DFT results

With PBE+D4, we obtain for wurtzite AlSb (P63mc) a mean atomic volume of 29 A^3/atom. In the lab, AlSb (F-43m) shows a volume of 28.86 Å³/atom (diffraction).
Calculations on TiTaRuCu (F-43m) (at 4 GPa) with MACE-MPA-0 (machine-learned potential) (remark: without LO-TO splitting) yield a top zone-centre optical mode of 224 cm-1.
Calculations on Lu8Te (P-62m) (-1% axial strain in the [11-20] direction) with r²SCAN yield a length of lattice vector a of 8.942 Å, a c-axis lattice parameter of 3.698 Å, a calculated density of 9.965 g/cc, a ⟨dNN⟩ of 3.195 Å, a minimum distance from Te to its nearest neighbors of 3.080 Å and a distance from tellurium to the furthest atom in its first coordination sphere of 3.698 Å. As measured, unstrained Lu8Te (P-62m) has a = 9, c = 3.687 Å (diffraction).
Calculations on ordered In0.25Ga0.25Al0.5P (Cm) with PBEsol yield a mean atomic volume of 22 A^3/atom.
With r²SCAN, we obtain for Cu2SrO3 (Cmmm) (at a pressure of 3 GPa) a mean atomic volume of 13 A^3/atom.
Calculations on WMoS2Se2 (P-6m2) (+1.2% biaxial strain in the (0001) plane) with optB86b-vdW yield a mean atomic volume of 20 A^3/atom.
With HSE06@PBE, we obtain for InAgKCsCl6 (P4_2/mmc) a theoretical energy band gap of 1.4 eV.
With PW91, we obtain for ordered Hf0.5Ti0.5 (R-3m) (remark: doubtful: it includes the strain energy of another functional's geometry) a formation energy per atom of 0.1 eV per atom.
With PBEsol+SOC, we obtain for YSc (P-6m2) (-1.2% biaxial strain in the (0001) plane) an average DOS within approximately ±0.2 eV of the Fermi level of 1.991 states/eV per atom and an average Fermi velocity of 2.263 10⁵ m/s.
Calculations on Sr2RuSnO6 (I4/m) (-2.4% uniaxial strain along [100]) with PBE (remark: not the ground state) yield a net spin moment of 0.2 μ_B/atom.
Calculations on CuEuO2 (R-3m) with SevenNet-l3i5 (machine-learned potential) yield a mean atomic volume of 17 A^3/atom. Experimentally, CuEuO2 (R-3m) has a volume of 16.23 Å³/atom (diffraction).
With SCAN, we obtain for MoW2NbSi8 (P2/m) an average DOS within approximately ±0.4 eV of the Fermi level of 0.223 states/eV per atom.